First-principles data

Calculations on BeMn$_{3}$Te$_{4}$ [P3m1] with GGA-PBEsol (remark: not the ground state) yield a volume of 28.1 Å³/atom.
With GGA-PBEsol, we obtain for ordered Si$_{0.5}$Ge$_{0.375}$Sn$_{0.125}$ [Cm] a volume of 23.3 Å³/atom.
With HSE, we obtain for Ag$_{2}$GaBSe$_{3}$S [P1] a volume of 21.2 Å³/atom.
Calculations on In$_{5}$GaAl$_{2}$O$_{12}$ [P1] (+3% (100) biaxial strain) with r²SCAN yield a volume of 11.8 Å³/atom.
Calculations on Al5P4Sb [R3m] with GGA-PBEsol yield a volume of 22.0 Å³/atom.
Calculations on Y$_{2}$Hf$_{2}$GeSi [P4mm] with GGA-PBEsol yield a volume of 21.9 Å³/atom.
Calculations on In$_{5}$Al$_{2}$P$_{7}$ [R3m] with PET-OMat-S (machine-learned potential) yield a volume of 24.7 Å³/atom.
With HSE, we obtain for TiIr [Cmmm] (+0.75% (001) biaxial strain) a volume of 14.9 Å³/atom. In the lab, unstrained TiIr (P4/mmm) shows a volume of 14.74 Å³/atom (diffraction).
With optB88-vdW, we obtain for Ir$_{2}$AgAuSn$_{8}$ [I4/mmm] a volume of 24.1 Å³/atom.
Calculations on ordered LaP$_{0.5}$As$_{0.5}$ [R$\bar{3}$m] with rMS-RPBEl yield a volume of 28.8 Å³/atom.
With PET-OMat-S (machine-learned potential), we obtain for InGaAl2N4 [P-42m] (+1% biaxial strain in the (001) plane) a volume of 12.3 Å³/atom.
With GGA-PBEsol, we obtain for InGa2P3 [P3m1] (-0.8% biaxial strain in the (0001) plane) a volume of 21.5 Å³/atom.
Calculations on CsSbSTe [R3m] with PBEsol0+SOC yield a volume of 32.6 Å³/atom.
Calculations on SrCa$_{3}$Cu [Pm$\bar{3}$m] with LDA yield a volume of 34.8 Å³/atom.
Calculations on Al$_{3}$P$_{2}$As [Imm2] (+0.8% (001) biaxial strain) with PET-OMAD-S (machine-learned potential) yield a volume of 21.4 Å³/atom.
Calculations on NaBaScWO$_{6}$ [F$\bar{4}$3m] with GGA-PBEsol yield a volume of 13.0 Å³/atom.